{"compound": "LiNbIr6", "space_group": "Fm-3m, #225", "method": "HSE06", "computed band gap [eV]": 0.00}
{"compound": "CdIn2PbP4", "space_group": "I-4, #82", "method": "r²SCAN+rVV10", "formation energy [eV per atom]": -0.15}
{"compound": "Cs3AlBi2", "space_group": "P21/c, #14", "method": "G0W0 with spin-orbit coupling", "computed band gap [eV]": 1.28}
{"compound": "Ti10O13N3", "space_group": "Cm, #8", "method": "r2SCAN", "resistivity times mean free path [10⁻¹⁶ Ω m²]": 33.0, "resistivity times mean free path, along the best axis [10⁻¹⁶ Ω m²]": 14.7, "resistivity times mean free path, along the worst axis [10⁻¹⁶ Ω m²]": 191.7, "spin polarisation of the current, negative for the minority spin [%]": 0.00}
{"compound": "Pb5InTe4", "space_group": "I4/mmm, #139", "method": "PBEsol", "resistivity times mean free path [10⁻¹⁶ Ω m²]": 23.6, "resistivity times mean free path, along the best axis [10⁻¹⁶ Ω m²]": 16.1, "resistivity times mean free path, along the worst axis [10⁻¹⁶ Ω m²]": 30.9, "spin polarisation of the current, negative for the minority spin [%]": 0.00}
{"compound": "PbLaY3Ge3O13", "space_group": "P-3, #147", "system": "temperature: 300", "method": "Boltzmann equation in PET-MAD, on a structure that the potential relaxed and DFT didn't", "share of the lattice thermal conductivity that is tunnelling between modes at 300 K by the Boltzmann equation in a learned potential [%]": 49.35, "share of the heat-carrying phonons' scattering that is by four-phonon collisions at 300 K by the Boltzmann equation in a learned potential [%]": 6.1, "free path beyond which half of the heat is carried at 300 K by the Boltzmann equation in a learned potential [nm]": 3.0, "lattice thermal conductivity along a at 300 K by the Boltzmann equation in a learned potential [W/(m K)]": 0.94, "lattice thermal conductivity along b at 300 K by the Boltzmann equation in a learned potential [W/(m K)]": 0.94, "lattice thermal conductivity along c at 300 K by the Boltzmann equation in a learned potential [W/(m K)]": 1.52}
{"compound": "NaLi2C12", "space_group": "P6/mmm", "method": "r2SCAN", "shear modulus [GPa]": 110, "Young's modulus [GPa]": 268}
{"compound": "Sc4Zr5", "space_group": "P-6m2, #187", "method": "r2SCAN", "largest atomic moment [μB]": 0.49, "magnetisation [T]": 0.00, "size of the spin polarisation at Fermi level [%]": 0.00, "lead of parallel spins over the best other order [meV per magnetic atom]": -14}
{"compound": "Cu2AuTaSe4", "space_group": "P-42m, #111", "system": "temperature: 300", "method": "Boltzmann equation in PET-MAD, on a structure that the potential relaxed and DFT didn't", "mean width of the phonons, as a share of their frequency, at 300 K by the Boltzmann equation in a learned potential [%]": 15.93}
{"compound": "CdBr", "space_group": "P63/mmc, #194", "system": "temperature: 300", "method": "Boltzmann equation in r²SCAN+rVV10", "mean lattice thermal conductivity at 300 K by the Boltzmann equation in r2SCAN [W/(m K)]": 1.32, "lattice thermal conductivity in its worst direction at 300 K by the Boltzmann equation in r2SCAN [W/(m K)]": 0.65, "ratio of the best direction's lattice thermal conductivity to the worst's at 300 K by the Boltzmann equation in r2SCAN": 2.53, "mean width of the phonons, as a share of their frequency, at 300 K by the Boltzmann equation in r2SCAN [%]": 6.01, "share of the lattice thermal conductivity that is tunnelling between modes at 300 K by the Boltzmann equation in r2SCAN [%]": 5.20}
{"compound": "KHg2AlTe4", "space_group": "P3121, #152", "system": "temperature: 300", "method": "r2SCAN", "lattice thermal conductivity along c at 300 K by the Boltzmann equation in r2SCAN [W/(m K)]": 0.16}
{"compound": "LaGd4Y3O8Te2F4", "space_group": "P4mm, #99", "method": "r2SCAN", "net magnetic moment [μB per atom]": 0.00}
{"compound": "Ba2CuO4", "space_group": "I4/mmm", "system": "(001) surface", "method": "r2SCAN", "surface energy [J/m²]": 0.38}
{"compound": "Nb5ReNi2B6(013) surface", "space_group": "Amm2, #38", "system": "no spin", "method": "r2SCAN", "surface energy [J/m²]": 2.96}
{"compound": "MgNi2V2O8", "space_group": "Cmce", "system": "(131) surface", "method": "r2SCAN", "surface energy [J/m²]": 1.08}
{"compound": "CoReN2", "space_group": "P63/mmc, #194", "method": "r2SCAN", "largest atomic moment [μB]": 1.88, "magnetisation [T]": 0.00, "size of the spin polarisation at Fermi level [%]": 0.00, "lead of parallel spins over the best other order [meV per magnetic atom]": -61}
{"compound": "Li5Al10Nb3V2N20(10-3) surface", "space_group": "P21, #4", "method": "r2SCAN", "ionization potential [eV]": 4.72}
{"compound": "HfV3O8", "space_group": "Pc", "method": "r²SCAN+U", "formation energy [eV per atom]": -2.81}
{"compound": "IrGe", "space_group": "Pnma", "method": "r2SCAN", "highest zone-centre line's slope with pressure [cm⁻¹ per GPa]": 1.73, "highest zone-centre line's Grüneisen parameter": 1.20, "highest Raman-active line's slope with pressure [cm⁻¹ per GPa]": 1.75, "least Grüneisen parameter of a zone-centre line above 50 cm⁻¹": 1.20, "bulk modulus under hydrostatic pressure [GPa]": 182, "highest vibration at Γ, without the longitudinal shift [cm⁻¹]": 263}
{"compound": "HgAl3BiSb2Te", "space_group": "Pmm2, #25", "method": "r²SCANh", "computed band gap [eV]": 0.27}
{"compound": "ordered Hf0.5Ti0.5O2", "space_group": "I41/amd, #141", "method": "PBE0", "formation energy [eV per atom]": -3.34, "observed": "HfTiO4 (orthorhombic alpha-PbO2 type, disordered, Pbcn): formation enthalpy -2034 kJ/mol (powder, 298 K, oxide-melt solution calorimetry with tabulated oxide enthalpies)"}
{"compound": "C10H17", "space_group": "P-1, #2", "method": "HSE06+D3", "computed band gap [eV]": 3.37}
{"compound": "In2S3 (diindium trisulfide)", "space_group": "Fddd, #70", "system": "temperature: 300, bands: hse06, carriers: electrons, doping: 19", "method": "strained cells' stresses (r²SCAN)", "longitudinal modulus, as AMSET was given it [GPa]": 92}
{"compound": "InBi2", "space_group": "P-3m1, #164", "method": "G₀W₀@r²SCAN", "lifetime of electrons at 2 eV by G0W0 [fs]": 7.4, "inelastic mean free path of electrons at 2 eV by G0W0 [nm]": 9.4, "inelastic mean free path of electrons at 5 eV by G0W0 [nm]": 3.2, "lifetime of holes at 2 eV by G0W0 [fs]": 6.0, "inelastic mean free path of holes at 2 eV by G0W0 [nm]": 5.8}